Computed values

r2SCAN run on rhombohedral Mo₂TcC (R3̄m, no. 166) finished: net moment = 0.0 μB per atom
Boltzmann equation in r2SCAN, with Sr's mass set to 137.3 run on monoclinic SrB₂C₈ (C2/c, no. 15), temperature: 300, mass of: Sr, mass: 137.3 finished: mean lattice thermal conductivity at 300 K by the Boltzmann equation in r2SCAN, with one element's mass changed = 52.26 W/(m K), lattice thermal conductivity in its best direction at 300 K by the Boltzmann equation in r2SCAN, with one element's mass changed = 84.54 W/(m K), lattice thermal conductivity in its worst direction at 300 K by the Boltzmann equation in r2SCAN, with one element's mass changed = 6.27 W/(m K), ratio of the best direction's lattice thermal conductivity to the worst's at 300 K by the Boltzmann equation in r2SCAN, with one element's mass changed = 13.48, mean lattice thermal conductivity with one isotope of each element at 300 K by the Boltzmann equation in r2SCAN, with one element's mass changed = 57.95 W/(m K), mean width of the phonons, as a share of their frequency, at 300 K by the Boltzmann equation in r2SCAN, with one element's mass changed = 0.85 %
Meep, on r2SCAN run on tetragonal BaMgSn (P4/nmm, no. 129) finished: wire-grid extinction ratio at 365 nm = 33.7 dB, wire-grid transmittance at 365 nm = 67 %
the Bethe-Salpeter equation (on r2SCAN's bands) run on monoclinic GaAl(H₂S)BrCl₅·H₂O (P2₁, no. 4) finished: binding energy of the lowest singlet exciton by the Bethe-Salpeter equation = 1.776 eV, height of the lowest singlet exciton above the lowest triplet = 343.9 meV, separation of the lowest singlet from the first that isn't dark = 0.000 meV
r2SCAN run on Li2Ni19Si6O32 (R3m) finished: largest atomic moment = 1.67 μB, magnetisation = 0.04 T, lead of parallel spins over the best other order = -91 meV per magnetic atom
HSE06 run on orthorhombic La₂ZnO₄ (Pnma, no. 62) finished: computed least direct gap = 4.40 eV, density = 5.60 g/cm³, energy above competing phases = 36 meV/atom
isotropic Eliashberg theory in r2SCAN run on Y3CS (C2), spin-orbit: if heavy finished: superconducting temperature by isotropic Eliashberg theory in r2SCAN, with any correction for spin-orbit coupling = 0.0 K
phonons alone in r2SCAN, at 300 K run on rhombohedral CaNiAl₄Ge₂ (R3̄m, no. 166), spin-orbit: if heavy finished: phonon-limited resistivity at 300 K in r2SCAN, with any correction for spin-orbit coupling = 26.94 μΩ cm, mean free path of electrons at 300 K in r2SCAN, with any correction for spin-orbit coupling = 7.6 nm
r2SCAN run on rhombohedral SiBO₃ (R3, no. 146) finished: energy of formation = -2.5 eV per atom
phonons at Γ and the response to a field (r2SCAN+rVV10) run on monoclinic AuSbTe (C2/c, no. 15), temperature: 300, bands: hse06, carriers: holes, doping: 19 finished: static permittivity, as AMSET was given it = 41.3, polar phonon's effective energy = 13 meV
r2SCAN+rVV10 run on monoclinic In₅Te₆ (C2/m, no. 12) finished: energy of formation = -0.4 eV per atom
r2SCAN run on orthorhombic KNa₅(O₂)₃ (Amm2, no. 38) finished: shear modulus = 30 GPa, Young's modulus = 75 GPa
r2SCAN run on trigonal Mg₂GeS₃ (P3̄m1, no. 164) finished: computed band gap = 1.6 eV
r2SCAN run on tetragonal RuPdAl₂(101) (P4/mmm, no. 123) finished: work function = 4.6 eV
a learned potential, on a structure that the potential relaxed and DFT didn't run on tetragonal Ti₂Nb₂W₂Zn (I4/mmm, no. 139) finished: volume by a learned potential, on a structure that it relaxed and DFT didn't = 16.48 Å³ per atom, formation energy by a learned potential, on a structure that it relaxed and DFT didn't = -0.051 eV per atom, energy above rivals by a learned potential, on a structure that it relaxed and DFT didn't = 49 meV per atom
r2SCAN+rVV10 run on tetragonal BiAsO₄ (I4₁/a, no. 88) finished: volume = 13 Å³ per atom [measured: volume 12.58 Å³/atom (diffraction)]